DFT results

* NaLi2Bi (Fm-3m): r2SCAN meta-GGA average volume per atom 21.1 Å³/atom
* tetragonal MgGa<sub>2</sub>GeN<sub>4</sub> (I-42m): r2SCAN meta-GGA average volume per atom 11.5 Å³/atom
* hexagonal Eu<sub>3</sub>Be<sub>3</sub>AsP<sub>2</sub> (P-62m): r2SCAN+rVV10 average volume per atom 18.2 Å³/atom
* Na2PdSe2 (Immm): r2SCAN meta-GGA average volume per atom 22.3 Å³/atom
* tetragonal LiPbIrF<sub>6</sub> (I-4): r2SCAN meta-GGA average volume per atom 13.7 Å³/atom
* monoclinic K<sub>5</sub>As<sub>2</sub>O<sub>4</sub>(N<sub>3</sub>)<sub>3</sub> (Cm): r2SCAN+rVV10 average volume per atom 17.6 Å³/atom
* cubic LiMgPtSn (F-43m): DFT (PBE) average volume per atom 17.1 Å³/atom; vs measured: volume = 16.36 Å³/atom (diffraction)
* tetragonal Li<sub>4</sub>Ni<sub>5</sub>Al<sub>11</sub> (I4/m): DFT (PBE) average volume per atom 12.9 Å³/atom
* rhombohedral CsSnSbSe<sub>3</sub> (R3m): r2SCAN+rVV10 average volume per atom 34.6 Å³/atom
* LiAgTa2O6 (I4/mmm): r2SCAN meta-GGA average volume per atom 11.4 Å³/atom
* tetragonal LaTiSi (I4/mmm): DFT (PBE) average volume per atom 23.1 Å³/atom
* orthorhombic SrCeN<sub>2</sub> (Pmmm): r2SCAN meta-GGA average volume per atom 17.4 Å³/atom; vs measured: SrCeN2 (R-3m): volume = 17.00 Å³/atom (diffraction)